First-principles data

1. VW$_4$Si$_{10}$ in I4/mmm, No. 139, +1% biaxial strain in the (100) plane: PBE density of states within about 0.4 eV of the Fermi level 0.219 states/eV per atom, energy relative to the unstrained cell 3.521 meV/atom, mean in-plane stress, positive in tension 4.215 GPa
2. ordered Sc$_{0.5}$In$_{0.5}$N in P4/mmm, No. 123, +1% uniaxial strain along [110]: LDA lowest optical phonon at the zone centre (negative if imaginary) 140.9 cm⁻¹
3. ordered Sn$_{0.5}$Si$_{0.5}$O$_2$ in Cmmm, No. 65, -0.5% biaxial strain in the (001) plane: rigid-ion Morse (force field) energy relative to the unstrained cell 0.782 meV/atom, mean in-plane stress, positive in tension -2.495 GPa
4. gallium(III) nitride, -2% uniaxial strain along [1-100]: TPSS calculated smallest direct gap 1.827 eV; vs experimental value: unstrained GaN (hexagonal, P63mc): band gap = 3.36 eV (300 K)
5. ordered W$_{0.5}$Mo$_{0.5}$Se$_3$ in P4/mmm, No. 123: PBE volume 30.3 Å³/atom
6. InGaAlSb$_3$ in Imm2, No. 44: PBEsol formation energy -0.09 eV/atom
7. Ga$_6$PSb$_5$ in Cm, No. 8: PET-OMAD-S (machine-learned potential) (remark: without LO-TO splitting) highest zone-center phonon frequency 322 cm-1
8. Na$_6$Se$_2$O$_8$FCl in Fm$\bar{3}$m, No. 225: PBEsol bulk modulus 40 GPa
9. PbGe2SiO8 in P3m1: PBEsol (remark: without LO-TO splitting) highest zone-center phonon frequency 1111 cm-1
10. Al$_3$P$_2$As in P3m1, No. 156, -1.5% uniaxial strain along [0001]: SevenNet-0 (machine-learned potential) volume 21.5 Å³/atom
11. silicon pyrophosphate in P6$_3$/m, No. 176, +3% biaxial strain in the (0001) plane: LDA (remark: without LO-TO splitting) highest zone-center phonon frequency 1279 cm-1; vs experimental value: unstrained SiP2O7 (cubic, Pa-3): highest zone-centre phonon = 1234 cm⁻¹ (polycrystal, Ag mode, Raman spectroscopy)
12. In$_3$GaAl$_2$N$_6$ in Cm, No. 8: HSE06@PBE calculated band gap 1.83 eV
13. LiFeN in P63mc, -1.5% uniaxial strain along [0001]: vdW-DF-C09 volume 10.3 Å³/atom
14. La2ScAlO6 in P4/mmm: r2SCAN volume 12.1 Å³/atom
15. hcp titanium, +1.5% uniaxial strain along [1-100]: GFN1-xTB (tight binding) volume 18.4 Å³/atom; vs experimental value: unstrained Ti (P63/mmc): volume = 17.64 Å³/atom (diffraction)
16. InVSe$_4$ in P2/m, No. 10, +1.5% shear strain between [001] and [010]: PBE+D3(BJ) calculated band gap 0.00 eV
17. L11 CoPt in R-3m, no spin: RPBE (remark: doubtful: it includes the strain energy of another functional's geometry) energy relative to the ferromagnetic start 433.1 meV per Co atom
18. ScYN$_2$ in P4/mmm, No. 123, on the lattice of ScInN2: PBE calculated band gap 0.00 eV
19. InAuO in Cmme, No. 67, -2% biaxial strain in the (100) plane: PBE density of states within about 0.2 eV of the Fermi level 0.087 states/eV per atom
20. platinum dibismuthide in P31m, No. 157: optB86b-vdW density of states within about 0.4 eV of the Fermi level 0.414 states/eV per atom
21. WTa$_3$Se$_4$Te$_4$ in P3m1, No. 156, +0.5% uniaxial strain along [0001]: rVV10 volume 25.3 Å³/atom
22. Sn5Ge in Cm, +2.4% biaxial strain in the (010) plane: GFN1-xTB (tight binding) energy relative to the unstrained cell 7.451 meV/atom, mean in-plane stress, positive in tension 1.465 GPa
23. B2 TiNi in Pm-3m: PBEsol density 6.771 g/cm³, mean distance to the nearest neighbour 2.570 Å, lattice constant a 2.968 Å, mean distance from the Ni site to its 8 nearest neighbours 2.570 Å; vs experimental value: density = 6.45 g/cm³ (austenite, typical value for wire), a = 3.015 Å
24. ordered Al$_{0.5}$In$_{0.5}$ in P$\bar{6}$m2, No. 187: PBEsol density 5.518 g/cm³, mean distance to the nearest neighbour 3.098 Å, lattice constant a 3.098 Å, lattice constant c 5.134 Å, mean distance from the In site to its 12 nearest neighbours 3.113 Å